Simulation summary

crystal	space group	system	method	remark	result	experimental value
BaSb2Te4	Pnma	-	HSEsol	-	calculated energy gap 0.6 eV	-
trigonal FeZn2CuO4	P-3m1	-	hybrid DFT (HSE06)	-	magnetization M 0.0 μB/atom	-
monoclinic ScCoMgCu4Cs4F24	P2/m	-	r²SCAN+U	the magnetic order is undecided	magnetization M 0.1 μB/atom	-
WNi3P4	P63/mmc	-	r²SCAN+rVV10	-	mass density 7.86 g/cm³; decomposition energy (negative if stable) 41 meV/atom; atomization energy per atom 5.13 eV atom⁻¹; electronic DOS g(E_F) 0.26 per eV per atom	-
rhombohedral Tc3MnCu3CaO12	R-3	-	r²SCAN+U+rVV10	-	average volume per atom 10 A^3/atom	-
GaAlS3	R3m	no spin	r²SCAN+rVV10	-	formation energy from the elements -0.9 eV atom⁻¹	-
orthorhombic RbFeF4 (rubidium tetrafluoroferrate(III))	Pmmn	-	a test of r²SCAN+U's magnetic order (no splitting calculated)	-	average altermagnetic spin splitting (HSE06) 0.000 eV	-
orthorhombic GeNb2O5	Pmmm	-	DFT (r2SCAN)	-	magnetization M 0.0 μB/atom	-
LiNi3(PO4)2	P-1	-	r²SCAN+U	-	average volume per atom 9 A^3/atom	-
WC-type NbN	P-6m2	-	DFT (r2SCAN)	-	average volume per atom 11 A^3/atom	volume 10.44 Å³/atom (diffraction)
monoclinic RuAu2O6	C2/m	-	DFT (r2SCAN)	-	mass density 7.77 g/cm³; atomization energy per atom 3.73 eV atom⁻¹; electronic DOS g(E_F) 0.272 per eV per atom	-
Ag2HfO3	R3c	-	DFT (r2SCAN)	-	magnetization M 0.0 μB/atom	-
monoclinic Zn2La2BN3	C2/m	-	DFT (r2SCAN)	-	average volume per atom 16 A^3/atom	-
monoclinic P3N5 (triphosphorus pentanitride)	P21/c	(10-1) surface plane	DFT (PBEsol)	-	ionization potential 6.9 eV	-
triclinic TiSbTe4	P1	-	r²SCAN+rVV10	-	average volume per atom 31 A^3/atom	-
monoclinic ZnTiN2 (zinc titanium nitride)	Cc	-	hybrid DFT (HSE06)	-	calculated minimum direct band gap 3.59 eV	-